Computed values

Within HSE06, the point defect Va$_{\mathrm{O}}^{×}$ (site 3 of 6) in γ-tungsten trioxide (32-atom supercell) is found to have a calculated largest spacing between adjacent energy levels near the Fermi level of 1.189 eV and a calculated energy separation between the highest filled and lowest empty states of 0.000 eV. When undoped WO3 (P21/c) is measured, the band gap is 2.8 eV (approximate).
Within HSE06@PBE, ordered Mg$_{0.5}$Cd$_{0.5}$Te [P3m1, trigonal] is found to have a calculated largest spacing between adjacent energy levels near the Fermi level of 2.289 eV and a calculated energy separation between the highest filled and lowest empty states of 2.289 eV.
Within PBEsol, titanium dioxide [Pnma, orthorhombic] is found to have a calculated largest spacing between adjacent energy levels near the Fermi level of 3.090 eV and a calculated energy separation between the highest filled and lowest empty states of 3.090 eV. Experimentally, TiO2 (anatase, I41/amd) has a band gap of 3.3 eV (approximate value).
Within PBE, ordered ZnS$_{0.75}$Se$_{0.25}$ [P3m1, trigonal] is found to have a calculated largest spacing between adjacent energy levels near the Fermi level of 1.488 eV and a calculated energy separation between the highest filled and lowest empty states of 1.488 eV.
Within HSE06@PBE, the point defect Ge$_{\mathrm{Al}}$ (site 1 of 2) in defect chalcopyrite zinc aluminum selenide (1 out of 10) is found to have a calculated largest spacing between adjacent energy levels near the Fermi level of 1.507 eV, a calculated energy separation between the highest filled and lowest empty states of 0.584 eV, a net spin magnetization integrated over the cell of 0.990 Bohr magnetons and a maximum atom-resolved spin moment of 0.120 Bohr magnetons. Experiment gives undoped ZnAl2Se4 (I-4) a band gap of 3.52 eV (13 K, optical energy gap).
Within PBEsol, the point defect Sb$_{\mathrm{Sn}}$ in ordered Sn$_{0.25}$Ge$_{0.25}$Si$_{0.5}$O$_{2}$ [Pm, monoclinic] (1 out of 4) is found to have a calculated largest spacing between adjacent energy levels near the Fermi level of 1.740 eV and a calculated energy separation between the highest filled and lowest empty states of 0.000 eV.
The point defect Va$_{\mathrm{S}}^{×}$ in a sheet of gallium(II) sulfide (36-atom supercell) was studied in HSE06@PBE, where its calculated largest spacing between adjacent energy levels near the Fermi level equals 1.484 eV and its calculated energy separation between the highest filled and lowest empty states equals 1.484 eV.
Within r²SCAN, the point defect Ge$_{\mathrm{P}}$ in Ag$_{5}$PS$_{4}$Cl$_{2}$ [Amm2, orthorhombic] (1 out of 4) is found to have a calculated largest spacing between adjacent energy levels near the Fermi level of 1.737 eV and a calculated energy separation between the highest filled and lowest empty states of 0.000 eV. Experimentally, undoped Ag5PS4Cl2 (Amm2) has a band gap of 2.71 eV (powder, UV-vis-NIR diffuse reflectance).
Within HSE06@PBE, the point defect Va$_{\mathrm{O}}^{×}$ in α-quartz silica [P3$_{1}$21, trigonal] (27-atom supercell) is found to have a calculated largest spacing between adjacent energy levels near the Fermi level of 6.848 eV and a calculated energy separation between the highest filled and lowest empty states of 6.848 eV. In experiments on undoped SiO2 (α-quartz, P3121), the band gap is 8.9 eV.
Within HSE06@PBE, beta-lithium phosphate is found to have a calculated largest spacing between adjacent energy levels near the Fermi level of 8.002 eV and a calculated energy separation between the highest filled and lowest empty states of 8.002 eV. In experiments on Li3PO4 (Pnma), the optical gap is 8.37 eV (single crystal, 78 K, optical absorption edge at K = 100 cm-1).
Within PBEsol, the point defect Cl$_{\mathrm{S}}$ (site 2 of 4) in a sheet of Sn$_{3}$S$_{4}$Se$_{2}$ (1 out of 12) is found to have a calculated largest spacing between adjacent energy levels near the Fermi level of 0.966 eV and a calculated energy separation between the highest filled and lowest empty states of 0.000 eV.
Within HSE06@PBE, the point defect Ag$_{\mathrm{Pd}}$ in palladium selenate [C2/c, monoclinic] (with 25% silver) is found to have a calculated largest spacing between adjacent energy levels near the Fermi level of 1.719 eV, a calculated energy separation between the highest filled and lowest empty states of 1.334 eV, a net spin magnetization integrated over the cell of 1 Bohr magnetons and a maximum atom-resolved spin moment of 0.395 Bohr magnetons.